Q: What does r²SCAN give for Sm2Pd4Ga3 (space group Cmce)?
A: The density is 9.44 g/cm³, the energy above competing phases is 13 meV/atom and the states at Fermi level is 0.57 per eV per atom.

Task: estimate the r²SCAN result for Y$_3$CoO$_6$ (space group Cmc2$_1$).
Answer: net magnetic moment 0.40 μB/atom

Q: What does r²SCAN give for Zr$_5$In$_3$C (space group P6$_3$/mcm)?
A: The density is 7.32 g/cm³, the energy above competing phases is 32 meV/atom, the cohesive energy is 5.36 eV/atom and the states at Fermi level is 0.66 per eV per atom.

Task: estimate the r2SCAN+rVV10 result for a cotunnite-type strontium hydride(001) slab.
Answer: surface energy 0.72 J/m2

Task: estimate the r2SCAN+rVV10 result for ZnInGaTeS$_3$ (space group P2/m).
Answer: theoretical band gap 1.66 eV

Q: What does r2SCAN+rVV10 give for Ba$_2$SrO$_3$ (space group Immm)?
A: The net magnetic moment is 0.00 μB/atom.

Task: estimate the r²SCAN result for a CuCdAlS$_3$(010) slab (space group Cm).
Answer: surface energy 0.50 J/m2

Q: What does r²SCAN give for LuYO$_2$(O$_2$) (space group Cm)?
A: The lattice thermal conductivity along a at 300 K by the Boltzmann equation in r2SCAN is 17.86 W/(m K), the lattice thermal conductivity along b at 300 K by the Boltzmann equation in r2SCAN is 16.75 W/(m K), the lattice thermal conductivity along c at 300 K by the Boltzmann equation in r2SCAN is 12.53 W/(m K), the free path beyond which half of the heat is carried at 300 K by the Boltzmann equation in r2SCAN is 55.6 nm, the mean lattice thermal conductivity with one isotope of each element at 300 K by the Boltzmann equation in r2SCAN is 15.72 W/(m K) and the share of the heat-carrying phonons' scattering that is by four-phonon collisions at 300 K by the Boltzmann equation in r2SCAN is 2.8 %.

Q: What does Boltzmann equation in r2SCAN+rVV10 give for Sc$_4$GeTe$_4$ (space group C2/m)?
A: The share of the lattice thermal conductivity that is tunnelling between modes at 300 K by the Boltzmann equation in r2SCAN is 2.30 % and the mean width of the phonons, as a share of their frequency, at 300 K by the Boltzmann equation in r2SCAN is 1.02 %.

Task: estimate the HSE result for silicon monotelluride (space group R-3m).
Answer: theoretical band gap 0.00 eV
Measurements on SiTe (amorphous) find an optical gap of 1.24 eV (mobility edge to mobility edge transition, pump-probe reflectivity).

Q: What does r2SCAN+U give for ZnFe2V3O11 (space group P-1)?
A: The bulk modulus is 101 GPa.

Task: estimate the r2SCAN+rVV10 result for ordered Mg$_{0.8}$Zn$_{0.2}$O (space group C2/m).
Answer: density 4.33 g/cm³, energy above competing phases 14 meV/atom and cohesive energy 5.06 eV/atom

Q: What does r²SCAN give for TiOS (space group P2$_1$3)?
A: The shear modulus is 65 GPa and the Young's modulus is 170 GPa.

Task: estimate the Boltzmann equation in r2SCAN result for ZnHfN$_2$ (space group Pna2$_1$) (temperature: 300, grain: 20).
Answer: mean lattice thermal conductivity at 300 K by the Boltzmann equation in r2SCAN 16.15 W/(m K), lattice thermal conductivity in its worst direction at 300 K by the Boltzmann equation in r2SCAN 14.81 W/(m K), ratio of the best direction's lattice thermal conductivity to the worst's at 300 K by the Boltzmann equation in r2SCAN 1.17, mean width of the phonons, as a share of their frequency, at 300 K by the Boltzmann equation in r2SCAN 0.82 %, share of the lattice thermal conductivity that is tunnelling between modes at 300 K by the Boltzmann equation in r2SCAN 1.21 % and mean lattice thermal conductivity in r2SCAN at 300 K in grains of 20 nm 4.73 W/(m K)

Task: estimate the r2SCAN+rVV10 result for CuPdSbS3 (space group P212121).
Answer: volume 19.6 Å³/atom

Q: What does r²SCAN give for a (001)-oriented surface of KTaO(P$_2$O$_7$) (space group P2$_1$/c)?
A: The ionization energy is 7.49 eV.

Task: estimate the DD-RSH-CAM with spin-orbit coupling result for ordered In$_{0.5}$Ga$_{1.5}$O$_3$ (space group Cm).
Answer: theoretical band gap 4.67 eV
In the lab, In0.5Ga1.5O3 (alloy) shows a band gap of 4.55 eV (PLD film).

Q: What does r²SCAN give for Fe$_6$BP (space group C2)?
A: The shear modulus is 77 GPa and the Young's modulus is 204 GPa.

Q: What does r2SCAN+rVV10 give for RbSnTe$_3$ (space group P-1)?
A: The net magnetic moment is 0.00 μB/atom.

Task: estimate the r²SCAN result for InZr$_4$N$_3$ (space group P6$_3$/mmc).
Answer: logarithmic mean energy of the phonons that couple in r2SCAN 27.6 meV, London penetration depth without defects in r2SCAN 93 nm, coherence length without defects in r2SCAN 1990 nm and product of λ and the phonons' mean square energy in r2SCAN 512 meV²

Q: What does HSE06+D3 give for CdGeO3 ilmenite (space group R-3)?
A: The net magnetic moment is 0.00 μB/atom.

Task: estimate the r²SCAN result for zinc-blende beryllium polonide.
Answer: lattice thermal conductivity along a at 300 K by the Boltzmann equation in r2SCAN 48.78 W/(m K), lattice thermal conductivity along b at 300 K by the Boltzmann equation in r2SCAN 48.78 W/(m K), lattice thermal conductivity along c at 300 K by the Boltzmann equation in r2SCAN 48.78 W/(m K), free path beyond which half of the heat is carried at 300 K by the Boltzmann equation in r2SCAN 151.6 nm, mean lattice thermal conductivity with one isotope of each element at 300 K by the Boltzmann equation in r2SCAN 48.78 W/(m K) and share of the heat-carrying phonons' scattering that is by four-phonon collisions at 300 K by the Boltzmann equation in r2SCAN 12.0 %

Q: What does HSE give for orthorhombic La$_2$TiO$_5$?
A: The volume is 15.4 Å³/atom.
In the lab, it shows a volume of 15.47 Å³/atom (diffraction).

Task: estimate the HSE result for CsLi$_6$NbO$_6$ (space group R-3m).
Answer: volume 10.5 Å³/atom

Q: What does r²SCAN give for MgAuIn (space group P-62m)?
A: The volume is 20.1 Å³/atom.

Task: estimate the r²SCAN result for Sc2Mo (space group C2/m).
Answer: formation energy 0.16 eV/atom

Task: estimate the r²SCAN result for cubic Ca3ErPd4 (space group Im-3m).
Answer: bulk modulus 72 GPa

Q: What does phonons at Γ and the response to a field (r2SCAN) give for BiAlTeO$_6$ (space group P312)?
A: The static permittivity, as AMSET was given it is 22.5 and the polar phonon's effective energy is 53 meV.

Task: estimate the HSE result for Tm$_2$SnTe (space group R-3m) (remark: 4f levels left out).
Answer: theoretical band gap 0.00 eV

Task: estimate the r2SCAN+U result for PbMn$_4$O$_8$ (space group C2/m).
Answer: volume 14.1 Å³/atom

Task: estimate the r²SCAN result for a SrGa$_2$B$_2$O$_7$(110) slab (space group Cmcm).
Answer: ionization energy 6.58 eV

Q: What does r2SCAN+rVV10 give for TlIn2GaTe4 (space group I222)?
A: The density is 6.71 g/cm³, the energy above competing phases is 46 meV/atom and the cohesive energy is 2.99 eV/atom.